We ran RPBE against the same mixture relaxed again on the copper cobalt indium sulfide Cu11CoIn4S16 (space group P-4m2) (compare: mixture) and found that its energy in RPBE above the mixture of its competing phases is 16 meV per atom.
We ran HSE06 on Be2Si2C3 (space group R3m) and found that its formation energy is -0.15 eV per atom.
When germania (GeO2) (space group I41/amd) is calculated with PBEsol, the shear modulus is 90 GPa and the Young's modulus is 232 GPa. Measurements on GeO2 (amorphous) find a shear modulus of 18.7 GPa (glass, listed for glass transition range). Measurements on GeO2 (amorphous, glass) find a Young's modulus of 43.3 GPa.
We ran r2SCAN on the cesium barium phosphide CsBaP (space group Pnma) and found that its volume is 39.0 Å³ per atom.
When Er3Ni2Sb3O14 (space group C2) is calculated with r²SCAN+U, the bulk modulus is 181 GPa.
When the cesium magnesium titanium bromide Cs3MgTiBr9 (space group P6322) is calculated with r²SCAN with independent particles and HSE06's gap, the Abbe number is 7.6, the spread of the onset of absorption between polarisations is 0.02 eV, the electronic permittivity by independent particles is 3.59, the limiting solar efficiency of a film 500 nm thick is 5.0 % and the absorption coefficient at 589 nm is 0.00 per μm.
We ran DD-RSH-CAM with spin-orbit coupling on the beryllium gallium fluoride Be2GaF7 (space group R-3) and found that its calculated band gap is 14.98 eV.
When BaAg2GeS4 (space group I-42m) is calculated with r2SCAN, the volume is 23.7 Å³ per atom. In the lab, it shows a volume of 23.36 Å³/atom (diffraction).
When the (112) surface of potassium tin bromide KSn2Br5 (space group I4/mcm) is calculated with r²SCAN+rVV10, the surface energy is 0.23 J/m².
We ran r²SCAN+rVV10 on RaPtBi (space group P-6m2) and found that its formation energy is -0.77 eV per atom.
When the palladium silicide PdSi2 (space group Fm-3m) is calculated with r2SCAN, the magnetic moment is 0.00 μB per atom.
We ran r2SCAN on the (10-12) surface of Ti4GeB4N (space group P63/mmc) and found that its work function is 4.01 eV.
When the (104) surface of zinc antimonide ZnSb2 (space group I-42d) is calculated with r²SCAN+rVV10, the surface energy is 0.50 J/m².
We ran r²SCANh on MgSnVO3F3 (space group P21) and found that its formation energy is -2.94 eV per atom.
When KTO (KTaO3) (space group Fd-3m) is calculated with r2SCAN, the energy above competing phases is 47 meV/atom.
When CdZn2TeBr4 (space group I-4m2) is calculated with r2SCAN, the density is 4.50 g/cm³ and the cohesive energy is 2.33 eV/atom.